Within HSE06, Ga7BN8 (space group Cm, No. 8) is found to have a computed band gap of 3.41 eV.
Cd2SiTe4 (space group I-4) was studied in derived from a search for surface states (r2SCAN+rVV10), where its share of the crystal's semilocal gap that the face keeps equals 71 %.
Hf3Ni7 (space group P-1) was studied in r2SCAN, where its volume equals 13.3 Å³/atom.
Within HSE06, Ti2TaO2N3 (space group Cmcm, No. 63) is found to have a computed band gap of 2.23 eV.
Within r2SCAN+rVV10, Rb2NaLiCa4I12 (space group C2/m, No. 12) is found to have a net magnetic moment of 0.00 μB/atom.
potassium bismuth sulfide (K3BiS3) (space group P213, No. 198) was studied in HSE06, where its computed least direct gap equals 3.43 eV and its computed band gap with spin-orbit coupling equals 3.05 eV.
Within HSE06, M'-YTaO4 (space group P2/c) is found to have a formation energy of -3.40 eV/atom. Experimentally, it has a formation enthalpy of -2067 kJ/mol (M' monoclinic, powder, 298 K, oxide melt solution calorimetry with literature oxide enthalpies).
Within r2SCAN, scandium cobalt silicide (ScCoSi) (space group P4/nmm, No. 129) (remark: the magnetic order is undecided) is found to have a lead of parallel spins over the best other order of 0.0 meV per magnetic atom.
The (111) face of intermetallic Y2NiIr (space group Fm-3m, No. 225) was studied in r2SCAN (remark: on (111), C next to Ni and Y, H to Ni), where its barrier to splitting gaseous CH4 in r2SCAN equals 0.50 eV, its barrier to splitting adsorbed CH4 in r2SCAN equals 0.70 eV and its transition-state energy for splitting CH4 in r2SCAN equals 0.50 eV.
Within r2SCAN, HfTiMn2FeSi (space group Cmc21, No. 36) is found to have a formation energy of -0.41 eV/atom.
Within r2SCAN+rVV10, hafnium aluminum lead nitride (Hf4AlPb2N2) (space group P63/mmc, No. 194) is found to have a net magnetic moment of 0.00 μB/atom.
Within r2SCAN, thallium silver oxide (Tl2Ag5O6) (space group P-31m, No. 162) is found to have a density of 8.91 g/cm³, an energy above competing phases of 20 meV/atom, a cohesive energy of 3.11 eV/atom and a states at Fermi level of 0.58 per eV per atom.
The (10-12) face of intermetallic Ni2IrGa3 (space group P-3m1, No. 164) (spin polarization neglected) was studied in r2SCAN, where its work function equals 4.85 eV.
Within HSE06, BiAl(BO3)2 (space group R-3, No. 148) is found to have a computed least direct gap of 5.79 eV.
Within r2SCAN+rVV10, magnesium bismuth iodide (Mg2BiI) (space group I-42d, No. 122) is found to have a volume of 36.8 Å³/atom.
zinc beryllium selenide (ZnBe3Se4) (space group P3m1, No. 156) was studied in HSE06, where its formation energy equals -0.88 eV/atom.